Calculated properties

Crystal  Symmetry  Case  Method  Remark  Result  experiment
Ti$_3$Pt$_2$NiSi$_3$  #156  neutral vacant Ni site (VNi), supercell of 36 atoms  DFT-HSE06  -  calculated width of the largest electronic gap close to E$_F$ 0.896 eV; calculated gap between the highest occupied and lowest unoccupied levels 0.896 eV  -
KNa$_2$PO$_3$S  #8  neutral vacant S site (VS), supercell of 32 atoms  HSE12  -  calculated width of the largest electronic gap close to E$_F$ 3.818 eV; calculated gap between the highest occupied and lowest unoccupied levels 3.818 eV  -
YAlN$_2$  #33  -  DFT-HSE06  -  calculated width of the largest electronic gap close to E$_F$ 3.531 eV; calculated gap between the highest occupied and lowest unoccupied levels 3.531 eV  -
hexagonal GeSb4Te7  P-3m1  Al substituting for Sb (site 2 of 2), 1 in 16  DFT-HSE06  -  calculated width of the largest electronic gap close to E$_F$ 0.680 eV; calculated gap between the highest occupied and lowest unoccupied levels 0.680 eV  GeSb4Te7 (amorphous): optical gap = 0.5 eV (film, optical transmission)
BaPbSn$_2$O$_6$  #25  neutral interstitial Ba (Ba$_\text{i}$), supercell of 40 atoms  DFT-HSE06  -  calculated width of the largest electronic gap close to E$_F$ 1.575 eV; calculated gap between the highest occupied and lowest unoccupied levels 0.000 eV  -
MnB$_2$SnO$_6$  #148  neutral H interstitial (H$_\text{i}$), supercell of 40 atoms  DFT-HSE06  doubtful  calculated width of the largest electronic gap close to E$_F$ 1.333 eV  -
SrAl$_4$O$_7$  #15  -  TM  -  calculated width of the largest electronic gap close to E$_F$ 3.733 eV; calculated gap between the highest occupied and lowest unoccupied levels 3.733 eV  SrAl4O7 (C2/c): optical gap = 5.11 eV (powder, doped with 15% Dy3+, combustion synthesis, UV absorption)
ordered Sr$_2$PCl$_{0.5}$Br$_{0.5}$  #10  K at the Sr position (KSr) (next to 1 Br, 2 Cl and 3 P), 1-in-16 replacement  DFT-HSE06  -  calculated width of the largest electronic gap close to E$_F$ 1.380 eV; calculated gap between the highest occupied and lowest unoccupied levels 0.401 eV; total magnetization of the cell 1 Bohr magnetons; maximum atom-resolved spin moment 0.335 Bohr magnetons  -
rhombohedral Al$_4$C$_3$  #166  Ir at the Al position (IrAl) (4-fold site), 1-in-36 replacement  TM  -  calculated width of the largest electronic gap close to E$_F$ 0.672 eV; calculated gap between the highest occupied and lowest unoccupied levels 0.672 eV  undoped Al4C3 (R-3m): band gap = 2.3 eV (single crystal, optical absorption)
BaAl2S4  P4/nbm  neutral Al vacancy (site 1 of 2), 28-atom cell  EV93  -  calculated width of the largest electronic gap close to E$_F$ 1.804 eV; calculated gap between the highest occupied and lowest unoccupied levels 0.547 eV  undoped BaAl2S4 (cubic, Pa-3): band gap = 4.1 eV
MgZn$_2$Se$_2$Te  #44  Au at the Mg position (AuMg), 1-in-5 replacement  DFT-HSE06  -  calculated width of the largest electronic gap close to E$_F$ 0.965 eV; calculated gap between the highest occupied and lowest unoccupied levels 0.624 eV; total magnetization of the cell 1 Bohr magnetons; maximum atom-resolved spin moment 0.205 Bohr magnetons  -
Rb5CoTeO2  P4/mmm  -  DFT-HSE06  doubtful  calculated width of the largest electronic gap close to E$_F$ 1.869 eV  -
ordered Ga$_{0.375}$Al$_{0.625}$P$_{0.875}$As$_{0.125}$  #160  Sn at the Ga position (SnGa) (site 1 of 3), 1-in-9 replacement  DFT-HSE06  -  calculated width of the largest electronic gap close to E$_F$ 1.918 eV; calculated gap between the highest occupied and lowest unoccupied levels 0.000 eV  -
Rb$_2$LiAlF$_6$  #164  Si at the Al position (SiAl), 1-in-6 replacement  DFT-r2SCAN  -  calculated width of the largest electronic gap close to E$_F$ 7.656 eV; calculated gap between the highest occupied and lowest unoccupied levels 0.000 eV  -
La2W3O12  C2/c  Ru substituting for W (4-fold site), 1 in 6  HSEsol  -  calculated width of the largest electronic gap close to E$_F$ 2.464 eV; calculated gap between the highest occupied and lowest unoccupied levels 2.464 eV; total magnetization of the cell 2 Bohr magnetons; maximum atom-resolved spin moment 0.907 Bohr magnetons  -
naquite (FeSi)  -  -  HISS  -  calculated width of the largest electronic gap close to E$_F$ 1.987 eV; calculated gap between the highest occupied and lowest unoccupied levels 1.987 eV  band gap = 0.05 eV (B20 (ε))